DFT results

Within PBEsol+D3(BJ), CdHgZn2Te4 (space group Pm) (+2.4% biaxial strain in the (001) plane) (remark: doubtful: the gap is so narrow that the bands may be crossed or inverted) is found to have a calculated lowest direct bandgap of 0.078 eV.
Within HSE06 hybrid DFT, Al2 As3 Ga4 Sb3 (space group P3m1, #156) (+1.5% isotropic strain within the (0001) plane) is found to have a calculated lowest direct bandgap of 0.263 eV.
Within N12, O12 U1 Y6 (space group R3̄, #148) is found to have a calculated lowest direct bandgap of 1.782 eV.
Within HSE06 hybrid DFT, Cd2 Pb1 Se3 (space group C2/c, #15) is found to have a calculated lowest direct bandgap of 1.394 eV.
Within TPSS, Ag2 Cs3 K1 P2 (space group Pm, #6) is found to have a calculated lowest direct bandgap of 1.096 eV.
Within HSE06 hybrid DFT, As2 Ge1 Mg1 (space group I4̄2d, #122) (0.5 GPa) is found to have a calculated lowest direct bandgap of 1.593 eV and a hole conductivity effective mass (directional harmonic mean) of 0.207 m_e.
Within TASK, Ag2 Ge1 O3 (space group Cc, #9) is found to have a calculated lowest direct bandgap of 1.541 eV.
Within HSE06+D3(BJ), δ-GaSe (under +3% shear between [11̄00] and [112̄0]) is found to have a calculated lowest direct bandgap of 1.839 eV. As measured, GaSe (P63mc) has a band gap of 3.5 eV (film, 1 layer, 77 K, scanning tunnelling spectroscopy).
H3 Li1 O2 (space group C2/m, #12) was studied in r²SCANh, where its calculated lowest direct bandgap equals 6.697 eV.
Al1 Ga1 Se3 (space group Cmc2₁, #36) (+2.4% isotropic strain within the (010) plane) was studied in B1WC, where its calculated lowest direct bandgap equals 2.258 eV.
Within DFT-LDA, Li2 O6 Si1 Te1 (space group R3, #146) is found to have a calculated lowest direct bandgap of 4.050 eV.
Within r2SCAN meta-GGA, O8 P2 Rb1 Ta1 (space group C2/m, #12) (ε_[001] = +1.5%, uniaxial) is found to have a calculated lowest direct bandgap of 4.019 eV.
Within HSE06+D3, Al1 Cl6 Y1 (space group C2, #5) is found to have a calculated lowest direct bandgap of 6.049 eV.
Within HSE06+D3(BJ), La2 Mg1 Te4 (space group R3̄m, #166) is found to have a calculated lowest direct bandgap of 2.451 eV.
Within HSE06 hybrid DFT, Ga1 N6 Sc5 (space group C2/m, #12) ((001)-plane biaxial strain: +3%, cell clamped out of plane) is found to have a calculated lowest direct bandgap of 2.408 eV, a hole conductivity effective mass (directional harmonic mean) of 0.411 m_e and an average of the two in-plane principal stresses (tension taken as positive) of 14.64 GPa.
SrNiSO6 (space group P312) (+1% biaxial strain in the (0001) plane) was studied in DFT (PBEsol), where its calculated lowest direct bandgap equals 1.055 eV.